Simulation summary

[r2SCAN meta-GGA] B2NP (space group R3m): calculated widest gap near the Fermi level = 0.493 eV, calculated gap between filled and empty levels = 0.493 eV
[HSE06@PBE] MgZnGe2O6 (space group R3): calculated widest gap near the Fermi level = 4.836 eV, calculated gap between filled and empty levels = 4.836 eV
[mBJ] ordered Sn0.2Si0.8C (space group P3m1): calculated widest gap near the Fermi level = 1.392 eV, calculated gap between filled and empty levels = 1.392 eV
[HSE06@PBE] KSbP2S7 (space group C2), neutral phosphorus monovacancy, 33-atom simulation cell: calculated widest gap near the Fermi level = 1.313 eV, calculated gap between filled and empty levels = 1.064 eV, net spin moment of the cell = 1 μB, largest spin moment on one atom = 0.164 μB
[HSE06@PBE] sodium hydride (space group Fm-3m), neutral hydrogen monovacancy, 32-atom simulation cell: calculated widest gap near the Fermi level = 2.449 eV, calculated gap between filled and empty levels = 0.876 eV, net spin moment of the cell = 1 μB, largest spin moment on one atom = 0.020 μB
[PBE+D3(BJ)] InGa3Se3S (space group P3m1), neutral sulfur monovacancy, biaxially strained by +2% in the (0001) plane (ordered-cell indices), supercell of 32 atoms: calculated widest gap near the Fermi level = 0.454 eV, calculated gap between filled and empty levels = 0.210 eV
[HSE06@PBE] K2CaC2O6 (space group C2/m): calculated widest gap near the Fermi level = 6.540 eV, calculated gap between filled and empty levels = 6.540 eV
[GGA-PBE] tetragonal perovskite barium metatitanate, biaxially strained by -1% in the (001) plane: calculated widest gap near the Fermi level = 1.846 eV, calculated gap between filled and empty levels = 1.846 eV [expt.: BaTiO3 (P4mm): band gap 3.3 eV (n-type)]
[GGA-PBEsol] MgZnO2 (space group P4/mmm), neutral Zn vacancy, 32-atom cell (remark: doubtful: the moment doesn't fit the electron count, so bands are partly filled on this k-mesh): calculated widest gap near the Fermi level = 1.951 eV, calculated gap between filled and empty levels = 0.000 eV [expt.: Mg0.5Zn0.5O (alloy): band gap 4.5 eV (film)]
[WC] Mg3SSe2 (space group P-3m1), aluminum at the magnesium position (next to 6 Se), 16.7% Al-doped (remark: doubtful): calculated widest gap near the Fermi level = 0.621 eV
[HSE06@PBE] BN (space group P-6m2), Al substituting for B (site 1 of 2), 1 in 18: calculated widest gap near the Fermi level = 4.952 eV, calculated gap between filled and empty levels = 4.952 eV [expt.: undoped BN (P-6m2): optical gap 6.04 eV (deep-UV cryogenic micro-photoluminescence of the exciton)]
[HSE06+D3(BJ)-ATM] Ge5SnN8 (space group Pm): calculated widest gap near the Fermi level = 2.716 eV, calculated gap between filled and empty levels = 2.716 eV